| Compound | Symmetry | Case | Theory | Remark | Result | experiment |
|---|---|---|---|---|---|---|
| Al₅Sb₄Bi | #119 | - | PBE | - | lattice parameter along the a axis 4.427 Å; c 31.36 Å | - |
| ZnO | F-43m | (110) surface, 9.7 Å film | PBEsol | - | ionization energy 6.03 eV | ZnO (P63mc): ionisation energy 7.92 eV |
| C16 Zr₂Fe | - | neutral H at an interstitial site, 24 atoms/cell | PBEsol | - | density of electronic states g(E) within roughly 0.4 eV on either side of the Fermi level 1.071 states/eV per atom | - |
| RuRh | C2/m | (001) surface, 16.5 Å film | r2SCAN | - | average nearest-neighbor distance ⟨dNN⟩ 2.619 Å; slab thickness between the outermost nuclei 14.70 Å; minimum atomic pair distance r_min 2.590 Å | - |
| ZrTiSiGe | #11 | - | PBE | doubtful: it includes the strain energy of another functional's geometry | enthalpy of formation -0.74 eV per atom | - |
| B1 barium sulfide (110) surface | - | d_slab = 11.4 Å | PBE+D3(BJ) | - | ionization energy 3.72 eV | BaS (cubic, Fm-3m): ionisation energy 4.9 eV (298 K, photoelectric threshold) |
| Ru2Cu3Al5 | C2/m | (100) surface, 12.1 Å film | PBEsol | - | E_vac − EF 4.60 eV | - |
| WMoSe4 | Pmmn | Bi substituting for Se (next to 2 Mo and 1 W), 6.25% Bi | r2SCANh | doubtful: the k-mesh, or the interpolation on it, may be too coarse | calculated widest DOS gap near the Fermi level EF 1.074 eV; net spin magnetisation per cell 0.004 μ_B; largest atomic spin magnetic moment 0.006 μ_B | Mo0.5W0.5Se2 (monolayer, P63/mmc): optical gap 1.63 eV (monolayer, 12 K, photoluminescence) |